Simulation summary

stannic bromide (SnBr4) in P-43m by LDA → volume 32 Å^3/atom [experimental value: SnBr4 (P21/c): volume = 38.96 Å³/atom (diffraction)]
GaAlAsSb in P3m1, -2% biaxial strain in the (0001) plane by PBE+D4 → volume 25 Å^3/atom